Calculated properties

Within MACE-MPA-0 (machine-learned potential), Ti₅C₂N₃ (#139) is found to have a shear modulus (VRH average) of 192.6 GPa, a polycrystalline Young's modulus (Hill) of 465.5 GPa, a single-crystal elastic constant C11 of 518.5 GPa, a single-crystal elastic constant C12 of 174.2 GPa, a single-crystal elastic constant C13 of 108.6 GPa and a single-crystal elastic constant C33 of 573.2 GPa. When Ti5C2N3 (alloy, Fm-3m) is measured, the Young's modulus is 459 GPa (298 K, sound velocity). When TiC0.40N0.60 (rocksalt (B1), Fm-3m) is measured, the shear modulus is 200 GPa (ceramic, 300 K, surface Brillouin scattering).
Within PET-MAD-S 1.6 (machine-learned potential), SnZnSe2 (R-3m) is found to have a shear modulus (VRH average) of 22.88 GPa, a polycrystalline Young's modulus (Hill) of 61.23 GPa, a single-crystal elastic constant C11 of 91.82 GPa, a single-crystal elastic constant C12 of 52.15 GPa, a single-crystal elastic constant C13 of 44.95 GPa and a single-crystal elastic constant C33 of 100.6 GPa.